tetragonal MgCdO₂ [P4/mmm, No. 123] by r²SCAN → mean atomic volume 11.6 Å^3/atom
rhombohedral LiVBr₃ [R32, No. 155] by r2SCAN+rVV10 → mean atomic volume 23.3 Å^3/atom
K2NaNi3O6 [C2/m] by r2SCAN+U → mean atomic volume 11.1 Å^3/atom
orthorhombic SrAgO₂ [Cmcm, No. 63] by r²SCAN → mean atomic volume 15.9 Å^3/atom
Fe2TaSi [Fm-3m] by PBE → mean atomic volume 12.5 Å^3/atom
rhombohedral calcium titanium oxide [R-3, No. 148] by PBE → mean atomic volume 12.4 Å^3/atom; vs measured: CaTiO3 (Pnma): volume 11.18 Å³/atom (diffraction)
monoclinic AgCuO₂ [C2/m, No. 12] by HSE06 → mean atomic volume 13.2 Å^3/atom; vs measured: AgCuO2 (R-3m): volume 12.39 Å³/atom (diffraction)
WP2 [C2/m] by r²SCAN → mean atomic volume 14.7 Å^3/atom; vs measured: volume 14.60 Å³/atom (diffraction)
orthorhombic Ba₂Sb [Pnma, No. 62] by r2SCAN+rVV10 → mean atomic volume 41.5 Å^3/atom
orthorhombic La₂AsO₂ [Fddd, No. 70] by r²SCAN → mean atomic volume 22.5 Å^3/atom
tetragonal Tm₂Ti₂O₅Te₂ [I4/mmm, No. 139] by r2SCAN+rVV10 → mean atomic volume 17.5 Å^3/atom
rhombohedral P₄O₆F₆ [R3, No. 146] by r2SCAN+D4 → mean atomic volume 20.4 Å^3/atom
monoclinic Ba₂Zn₄BiAs₃ [P2₁/m, No. 11] by r²SCAN → mean atomic volume 24.8 Å^3/atom
orthorhombic indium zinc sulfide [Imma, No. 74] by r2SCAN+rVV10 → mean atomic volume 21.5 Å^3/atom; vs measured: ZnIn2S4 (R3m): volume 22.65 Å³/atom (diffraction)
cryolite-type potassium hexafluoroyttrate [P2₁/c, No. 14] by PBE → mean atomic volume 19.5 Å^3/atom
K2S2O7 [C2/c] by r²SCAN → mean atomic volume 14.9 Å^3/atom; vs measured: volume 14.95 Å³/atom (diffraction)
trigonal LuMg₂AlSe₅ [P-3m1, No. 164] by r²SCAN → mean atomic volume 24.1 Å^3/atom
cubic Mn₃GeC [Pm-3m, No. 221] by r²SCAN → mean atomic volume 12.8 Å^3/atom; vs measured: Mn3GeC (I4/mcm): volume 11.68 Å³/atom (diffraction)
orthorhombic LiVF₃ [Fdd2, No. 43] by r2SCAN+rVV10 → mean atomic volume 10.9 Å^3/atom
rhombohedral ScTi₂B₂N₂ [R-3m, No. 166] by PBE → mean atomic volume 9.6 Å^3/atom
orthorhombic NbNiB₂ [Pnma, No. 62], spin-unpolarized by r²SCAN → mean atomic volume 9.6 Å^3/atom
cubic Ca₄Ir₇Ge₆ [Im-3m, No. 229] by r²SCAN → mean atomic volume 17.1 Å^3/atom
rhombohedral KZn(BH₄)₃ [R3, No. 146] by r²SCAN → mean atomic volume 11.4 Å^3/atom; vs measured: volume 10.85 Å³/atom (100 K, diffraction)
BaMn2O2(AsO4) [I4mm] by r²SCAN → mean atomic volume 12.0 Å^3/atom